DFT results

[rMS-RPBEl] RuRh4Pt4 in I4/mmm, tetragonal: N(E) within ~0.2 eV of EF = 1.437 states/eV per atom
[vdW-DF3-opt1] ramsdellite-type TiO2, Pt_{Ti}, 1-in-8 replacement: calculated max. energy gap near EF = 1.792 eV, calculated electronic gap between occupied and empty levels = 1.792 eV [experiment: undoped TiO2 (anatase, I41/amd): band gap 3.2 eV]